At the r2SCAN meta-GGA level, Ti6Al2O [Fm-3m] shows a theoretical bandgap of 0.00 eV.

At the r2SCAN meta-GGA level, Y2TeSeF2 [C2/m] shows a static relative permittivity of 18.1.

According to DD-r2SCANH+SOC, gallium antimonate [P2/c] has a theoretical bandgap of 4.56 eV.

According to r2SCANh, LuHBr2 [P6_3/mmc] has a theoretical minimum direct band gap of 4.782 eV.

According to r2SCAN+D3(BJ), AuAgS2 [C2/m] (+1% [100] uniaxial strain) has a lowest optical-branch frequency at the BZ center (negative for an imaginary mode) of 40.87 1/cm.

At the DFT-LDA level, ordered Hf0.5Ti0.5Se3 [Pm] (at the lattice parameters of HfTiS6) shows a density of states within about 0.2 eV of the Fermi energy of 0.188 states/eV per atom.

According to HSE06 hybrid DFT, InLiCs2F6 [P-3m1] (+2.25% shear deformation between [11-20] and [0001]) (remark: without LO-TO splitting) has a highest optical phonon frequency at Γ of 500 1/cm.

According to HSE06 hybrid DFT, copper gallium disulfide [R-3m] has a volume of 19.4 Å^3/atom. In experiments on CuGaS2 (I-42d), the volume is 18.75 Å³/atom (diffraction).

At the PET-OMAD-S (machine-learned potential) level, Pt6CdAg3 [Pm] (+2.25% biaxial strain in the (010) plane, other dimensions held) (remark: without LO-TO splitting) shows a highest optical phonon frequency at Γ of 194 1/cm.

At the PBEsol+DMFT level, CrAuTe4 [P2/m] (remark: not the ground state) shows a largest screened d-shell local moment in the paramagnetic phase of 3.447 Bohr magnetons and a maximum instantaneous local moment of a d shell of 3.651 Bohr magnetons.

At the r2SCAN0 level, ordered In0.25Ga0.75As [Amm2] shows a theoretical bandgap of 1.77 eV. Measurements on In0.25Ga0.75As (alloy, F-43m) find a band gap of 1.18 eV (film, strained on GaAs, optical measurement).

At the r2SCAN meta-GGA level, Ni5Fe [P-6m2] shows a lowest optical-branch frequency at the BZ center (negative for an imaginary mode) of 68.59 1/cm.

At the r2SCAN meta-GGA level, Ge3SnO6 [R-3] (remark: doubtful) shows a Debye temperature derived from elastic moduli of 544.2 K.

At the HSE06 hybrid DFT level, Ga3Au6Nb2Ta [Cmmm] shows an enthalpy of formation of -0.11 eV per atom.

According to DFT (PBEsol), In4BAs3Sb2 [Cm] has a volume of 26.9 Å^3/atom.

At the rev-vdW-DF2 level, PtSnZrS6 [P3m1] (+0.75% shear deformation between [1-100] and [0001]) shows a strain energy of 0.047 meV atom⁻¹ and a shear stress component of 0.099 GPa.

According to HSE06 hybrid DFT, W3Ta2Hf [P-3m1] (at the lattice parameters of TiTa2W3) has a theoretical bandgap of 0.00 eV.

According to DFT (PBEsol), TiSTe [P-6m2] has a density of states within about 0.2 eV of the Fermi energy of 0.807 states/eV per atom, a degree of spin polarisation around EF of 19.95 % and a largest local magnetic moment (spin contribution) of 0.130 Bohr magnetons.

At the SevenNet-0 (machine-learned potential) level, RuLiF6 [P312] shows a lowest optical-branch frequency at the BZ center (negative for an imaginary mode) of 90.08 1/cm.

At the MACE-MPA-0 (machine-learned potential) level, Li4Cs2PSb [Pmm2] shows a GH of 10.58 GPa, a Young's modulus E in the Hill approximation of 26.98 GPa, a Hill-averaged Poisson ratio of 0.275, a vL (polycrystal) of 3.272 km s⁻¹, a vt (polycrystal) of 1.823 km s⁻¹ and a Debye temperature derived from elastic moduli of 196.5 K.

According to PET-OMAD-S (machine-learned potential), molybdenum disilicide [Cmcm] has a volume of 13.4 Å^3/atom. In the lab, MoSi2 (I4/mmm) shows a volume of 13.42 Å³/atom (diffraction).

At the PBE0-1/3 level, Al2Te5 [I4/m] shows a theoretical minimum direct band gap of 3.143 eV.

At the DFT (PBEsol) level, Lu3SeS2 [P-3m1] (remark: without LO-TO splitting) shows a highest optical phonon frequency at Γ of 304 1/cm.

At the r2SCAN meta-GGA level, Ag2TeBr6 [R-3] shows a theoretical minimum direct band gap of 2.183 eV.

At the r2SCAN+D3(BJ) level, W2SrBa2O9 [R-3m] shows a conduction-band effective mass of 0.97 mₑ.

According to r2SCAN meta-GGA, Sn3Ag2Ba [P6/mmm] has a C33 of 109.3 GPa, a C44 of 10.81 GPa, a Hill-averaged Poisson ratio of 0.386, a vL (polycrystal) of 3.100 km s⁻¹, a vt (polycrystal) of 1.334 km s⁻¹ and a Debye temperature derived from elastic moduli of 149.4 K.

According to r2SCAN meta-GGA, Fr4Na4Te3Se [I4mm] (+3% uniaxial strain along [110]) (remark: without LO-TO splitting) has a highest optical phonon frequency at Γ of 182 1/cm.

According to DFT (PBEsol), ZnAgSr [P4/nmm] (remark: without LO-TO splitting) has a highest optical phonon frequency at Γ of 151 1/cm.

According to HSE06 hybrid DFT, cubic gallium(III) nitride (at 12 gigapascals) has a theoretical bandgap of 3.45 eV. Experiment gives GaN (zincblende, F-43m) at ambient pressure a band gap of 3.24 eV (300 K, direct).

At the DFT-LDA level, aluminium niobate [Cmmm] shows a conduction-band effective mass of 0.84 mₑ.

At the PBEsol+DMFT level, Cr2La2O3S2 [I4/mmm] (remark: not the ground state) shows a largest screened d-shell local moment in the paramagnetic phase of 3.815 Bohr magnetons and a maximum instantaneous local moment of a d shell of 3.886 Bohr magnetons.

At the MS-B86bl level, dihafnium sulfide [P6_3/mmc] (+0.75% (0001) biaxial strain) shows a volume of 19.4 Å^3/atom.